{"formula": "In6N5P", "sg": "P3m1", "xc": "PET-OMat-S (machine-learned potential)", "formation enthalpy [eV per atom]": 0.07}
{"formula": "Au5CuSn6", "sg": "C2/m", "case": "Ga substituting for Au (site 1 of 3), 1 in 15", "xc": "PBE+D3", "remark": "doubtful: it includes the strain energy of another functional's geometry", "energy of substitution [eV]": 0.17}
{"formula": "1T-RhTe2", "xc": "PBE+D3(BJ)", "lattice parameter along the a axis [Å]": 3.908, "c-axis length [Å]": 5.286, "experiment": "a = 3.92, c = 5.41 Å (CdI2 type, high-temperature)"}
{"formula": "Al2PAs", "sg": "R3m", "case": "(11-20) surface, 3.9 Å film", "xc": "PBE+D3", "theoretical minimum direct band gap [eV]": 2.225}
{"formula": "TiRbCsF6", "sg": "P3m1", "xc": "PBEsol", "wavenumber of the lowest-lying optical phonon at the Brillouin zone centre (negative if imaginary) [cm^-1]": 45.47}
{"formula": "Hg3CdI3Br5", "sg": "Pmm2", "xc": "PBE+D3(BJ)", "CdHg3I8–CdHg3Br8 mixing energy (Pmm2 endmembers as reference) [meV per atom]": 5.265}
{"formula": "Ru3Ta", "sg": "Pm-3m", "xc": "r2SCAN", "lattice parameter along the a axis [Å]": 3.877}
{"formula": "inverse spinel Ga2MgO4", "sg": "Imma", "case": "indium-on-gallium substitution (6-fold site), 1/8 substitution", "xc": "r2SCAN", "remark": "doubtful: it includes the strain energy of another functional's geometry", "energy of substitution [eV]": 1.20}
{"formula": "NbBiO4", "sg": "I41/amd", "xc": "WC", "harmonic mean of the directional hole effective masses [m_0]": 0.630}
{"formula": "rhombohedral YOF(0001) slab", "sg": "R-3m", "case": "18.8 Å thick film", "xc": "HSE06@PBE", "theoretical electronic band gap [eV]": 6.38, "experiment": "bulk YOF (R-3m): band gap 7.2 eV (powder)"}
{"formula": "tetragonal HfO2(100) slab", "case": "9.0 Å thick film", "xc": "HSE06@PBE", "theoretical electronic band gap [eV]": 4.73, "experiment": "bulk HfO2 (amorphous): band gap 5.7 eV (electron energy loss spectroscopy)"}
{"formula": "MoZrN2", "sg": "P-6m2", "case": "neutral antisite zirconium on the molybdenum sublattice, 36-atom simulation cell", "xc": "LAK", "N(E) within ~0.4 eV of E_F [states/eV per atom]": 0.211}
{"formula": "PdCo4Fe", "sg": "Cm", "xc": "PBEsol", "spin polarization near the Fermi level [%]": -54.75, "highest spin moment of any atom [Bohr magnetons]": 2.537, "FeCo5–FePd5 mixing energy (Cm endmembers as reference) [meV per atom]": 52.58}
{"formula": "alpha-Si3N4", "sg": "P31c", "case": "neutral vacant nitrogen site (site 4 of 4), 28-atom simulation cell", "xc": "LDA", "theoretical width of the largest electronic gap close to E_F [eV]": 2.779, "theoretical E_gap (HOMO-LUMO) [eV]": 0.000, "experiment": "undoped Si3N4 (P31c): optical gap 5.6 eV (powder, diffuse reflectance edge)"}
{"formula": "ZnBeO2(110) slab", "sg": "I-42d", "case": "9.1 Å thick film", "xc": "PBE", "ionisation energy [eV]": 6.30}
{"formula": "K3SbTe4", "sg": "I-43m", "case": "P substituting for Te, 1 in 16", "xc": "LDA", "net magnetic moment of the simulation cell (spin only) [Bohr magnetons]": 0.999, "highest spin moment of any atom [Bohr magnetons]": 0.684}
{"formula": "GeSb2Se4", "sg": "R3m", "case": "2D slab, 1-layer slab", "xc": "HSEsol", "theoretical minimum direct band gap [eV]": 0.591}
{"formula": "Co2Fe2Mn", "sg": "Immm", "xc": "PBEsol", "remark": "doubtful", "formation enthalpy [eV per atom]": 0.03}
{"formula": "Ni2Pd3PtSi3(010) slab", "sg": "Amm2", "case": "10.6 Å thick film", "xc": "LDA", "workfunction [eV]": 4.82}
{"formula": "NbTaLi2O6", "sg": "Amm2", "xc": "PBEsol", "formation enthalpy [eV per atom]": -2.55}
{"formula": "ZrBaGe2", "sg": "Pmn21", "xc": "PBEsol", "remark": "doubtful: it includes the strain energy of another functional's geometry", "formation enthalpy [eV per atom]": -0.63}
{"formula": "GeCSi2O8", "sg": "C2", "xc": "MACE-MPA-0 (machine-learned potential)", "GeSiO4–CSiO4 mixing energy (C2221 endmembers as reference) [meV per atom]": 50.99}
{"formula": "Sn3Ge2Si", "sg": "P3m1", "case": "antimony-on-silicon substitution, 1/4 substitution", "xc": "PBEsol", "N(E) within ~0.4 eV of E_F [states/eV per atom]": 0.182}
{"formula": "In2AlGa5O12", "sg": "P1", "xc": "MACE-MPA-0+D3(BJ) (machine-learned potential)", "G_Hill [GPa]": 61.66, "Hill-averaged Young's modulus [GPa]": 161.7, "Γ-point frequency of the computational cell's topmost phonon branch [cm^-1]": 699.8, "InGa3O6–InAl3O6 mixing energy (Cm endmembers as reference) [meV per atom]": 1.270, "Poisson's ratio (Voigt–Reuss–Hill average)": 0.311, "longitudinal wave velocity of the polycrystalline aggregate [km s⁻¹]": 6.227}
{"formula": "SnSrP(100) slab", "sg": "P4/nmm", "case": "8.6 Å thick film", "xc": "revPBE", "workfunction [eV]": 2.90}
{"formula": "orthorhombic ZnGeN2", "xc": "MACE-MPA-0+D3(BJ) (machine-learned potential)", "volume per atom [Å³ per atom]": 11.6, "experiment": "volume 11.40 Å³/atom (diffraction)"}
{"formula": "wurtzite CuCl(11-20) slab", "sg": "P63mc", "case": "9.3 Å thick film", "xc": "HSE06", "CBM depth below vacuum [eV]": 3.42}
{"formula": "rutile TiO2", "sg": "P42/mnm", "case": "silicon-on-titanium substitution, 1/8 substitution", "xc": "AM05", "remark": "doubtful: it includes the strain energy of another functional's geometry", "energy of substitution [eV]": 1.45}
{"formula": "Li18SbAs5", "sg": "P-62m", "xc": "MACE-MPA-0 (machine-learned potential)", "incompressibility [GPa]": 36}
{"formula": "ordered Mg0.625Zn0.375", "sg": "Amm2", "xc": "r2SCAN", "N(E) within ~0.4 eV of E_F [states/eV per atom]": 0.276}
{"formula": "ordered Hf0.5Zr0.5Br4", "sg": "P2", "xc": "rev-vdW-DF2", "formation enthalpy [eV per atom]": -1.68}
{"formula": "CdZn2S3", "sg": "R3", "case": "Hg substituting for Zn (site 2 of 2), 1 in 8", "xc": "HSE03", "theoretical width of the largest electronic gap close to E_F [eV]": 2.081, "theoretical E_gap (HOMO-LUMO) [eV]": 2.081}